First-principles data

Sr2NiRuO6 (space group No. 87)
functional: r2SCAN+U
largest atomic moment: 1.72 μB
magnetisation: 0.39 T
size of the spin polarisation at Fermi level: 100 %
lead of parallel spins over the best other order: 23.8 meV per magnetic atom

Au2P3 (space group No. 12)
functional: r2SCAN
volume: 19.2 Å³ per atom
experiment: volume = 18.77 Å³/atom (diffraction)

TiNiZn (space group No. 107)
functional: r2SCAN
volume: 13.3 Å³ per atom

CaSbO2Cl (space group No. 57)
functional: r2SCAN
volume: 17.3 Å³ per atom

Mn4Pt4N (space group No. 123)
functional: PBE
volume: 13.6 Å³ per atom

BaAu2 (space group No. 62)
functional: PBE
density: 9.31 g/cm³
energy above competing phases: 147 meV/atom
cohesive energy: 3.27 eV/atom
states at Fermi level: 0.11 per eV per atom

HgPtF6 (space group No. 148)
functional: HSE06
calculated band gap: 3.86 eV

Co(OH)3·H2O (space group P21)
functional: r2SCAN+U+rVV10
formation energy: -1.09 eV per atom

NbNiPt (space group No. 102), no spin
functional: r2SCAN
bulk modulus: 232 GPa

CsHoZnSe3 (space group No. 63)
functional: HSE06, on r2SCAN+rVV10's cells
remark: 4f levels left out
HSE06 gap's slope with pressure: -74.7 meV per GPa
slope of the HSE06 band gap with the logarithm of the volume: 2.13 eV

Ti2B5 (space group No. 166)
functional: r2SCAN
magnetic moment: 0.00 μB per atom

Zr2CH (space group No. 156)
functional: r2SCAN
shear modulus: 87 GPa
Young's modulus: 219 GPa